* GeBiInTe4, sheet, +0.5% biaxial strain in its plane: LDA (remark: doubtful) harmonic mean of the directional hole effective masses 0.317 mₑ
* YScGaN3 (P3m1, #156): GGA-PBE calculated energy band gap 0.76 eV
* GeSi2O6 (C2, #5), uniaxial [001] strain of +2%, laterally clamped: PET-OMAD-S (machine-learned potential) (remark: without LO-TO splitting) top zone-centre optical mode 1092 1/cm
* hexagonal InGaO3, under uniaxial strain of +1.5% in the [0001] direction: r2SCAN+rVV10 (remark: doubtful) harmonic mean of the directional hole effective masses 1.696 mₑ
* WC-type MoN (P-6m2): optB88-vdW DOS within ~0.2 eV of E_F 0.572 states/eV per atom, energy relative to the NiAs-type phase 83.71 meV per atom
* RuNbO4 (Cmmm, #65): GGA-PBEsol (remark: doubtful: it includes the strain energy of another functional's geometry) E_f -1.92 eV/atom
* Fe20Pd3As6 (Fm-3m): GGA-PBE E_f 0.08 eV/atom
* SrBrI, nanosheet: HSEsol (remark: doubtful) conduction band minimum below the vacuum level 2.30 eV
* matlockite-type CaFCl: HSE06@PBE calculated minimum vertical band gap 7.398 eV
* Fe2Co3Ni3 (P4mm, #99): MS2 (remark: doubtful: it includes the strain energy of another functional's geometry) E_f -0.08 eV/atom
* CuInF4 (C2/m, #12), ε_biax = -2.4% in the (001) plane: GGA-PBEsol unit cell dimension a 6.742 Å, unit-cell edge length c 3.392 Å, calculated density 5.176 g/cm3, mean nearest-neighbor separation 2.063 Å, shortest center-to-vertex distance in the In coordination polyhedron 2.067 Å, distance from indium to the furthest atom in its first coordination sphere 2.159 Å
* Hf3CN2 (I4/mmm, #139): MACE-MPA-0 (machine-learned potential) arithmetic mean of the Voigt and Reuss shear moduli 172.6 GPa, E_Hill 432.3 GPa, C11 520.4 GPa, C12 191.5 GPa, C13 164.5 GPa, C33 535.3 GPa
* Cd3HgZn2Te6 (P3m1, #156), under 6 GPa pressure: GGA-PBE unit cell dimension a 4.357 Å, unit-cell edge length c 21.85 Å, calculated density 6.631 g/cm3, mean nearest-neighbor separation 2.663 Å, shortest center-to-vertex distance in the Te coordination polyhedron 2.583 Å, distance from tellurium to the furthest atom in its first coordination sphere 2.747 Å
* FePt3Si4 (R3, #146): SevenNet-l3i5 (machine-learned potential) (remark: without LO-TO splitting) top zone-centre optical mode 344 1/cm
* ordered TlGaSe0.5Te1.5 (Cmcm, #63): PET-OMAD-S (machine-learned potential) E_f -0.37 eV/atom
* MoSeTe (P-6m2, #187), +2.4% biaxial (0001) strain at constant perpendicular cell length: GLLB-SC calculated minimum vertical band gap 0.435 eV
* ordered PbS0.5Se0.5 (P-4m2, #115): GGA-PBEsol (remark: doubtful: the gap is so narrow that the bands may be inverted) harmonic mean of the directional hole effective masses 0.557 mₑ
* Fe3CoPtNi (P4mm): r²SCAN (remark: doubtful: it includes the strain energy of another functional's geometry) E_f -0.11 eV/atom
* Ag2Nb8O21 (C2/m, #12): LAK average electron effective mass 1.74 mₑ
* MnTe (P6_3/mmc, #194): LDA V/N 17.4 Å^3/atom [expt.: MnTe (Fm-3m): volume = 26.73 Å³/atom (diffraction)]
* rock-salt SrO: CHGNet 0.3.0 (machine-learned potential) V/N 17.6 Å^3/atom [expt.: volume = 17.18 Å³/atom (diffraction)]
* Ge7Si5 (Cm): GFN1-xTB (tight binding) harmonic mean of the directional hole effective masses 0.151 mₑ
* Ge2ZrSnO6 (R3m, #160): LDA harmonic mean of the directional hole effective masses 1.920 mₑ
* Ca3ZnO4 (Pm-3m, #221): MACE-MPA-0+D3(BJ) (machine-learned potential) E_f -2.76 eV/atom
* HfMoO5 (C2/m, #12), uniaxial [100] strain of -2.4%, laterally clamped: GGA-PBE elastic strain energy 6.300 meV per atom, applied uniaxial stress (σ > 0 for tension) -5.688 GPa
* Cu6SnMoS8 (Pm), +1% biaxial strain in the (001) plane: PBE0 calculated minimum vertical band gap 1.742 eV
* HfTi2GeO8 (Imm2), on the lattice of HfSn2GeO8: GLLB-SC calculated energy band gap 3.10 eV
* VSnS4 (P3m1, #156), ε_biax = -1.5% in the (0001) plane: PBE+D3(BJ) largest local spin magnetic moment μ_spin 1.085 Bohr magnetons, elastic strain energy 4.985 meV per atom, avg. in-plane stress (+ = tension) -2.644 GPa
* ordered LiCl0.5Br0.5 (P3m1, #156): GGA-PBEsol frequency of the lowest Γ-point optical mode (negative values denote imaginary frequencies) 57.44 1/cm, direction-averaged optical dielectric constant 2.701
* TiNbRu4IrAl3 (Amm2): PET-OMAD-S (machine-learned potential) V/N 13.9 Å^3/atom
* NiAs-type PtSn, under uniaxial strain of -1.5% in the [0001] direction: PET-MAD-S 1.6 (machine-learned potential) elastic strain energy 4.024 meV per atom, applied uniaxial stress (σ > 0 for tension) -4.269 GPa
* Al8Te3Se3S2 (P3m1), on the lattice of Ga8Te3Se3S2: vdW-DF-cx calculated minimum vertical band gap 1.131 eV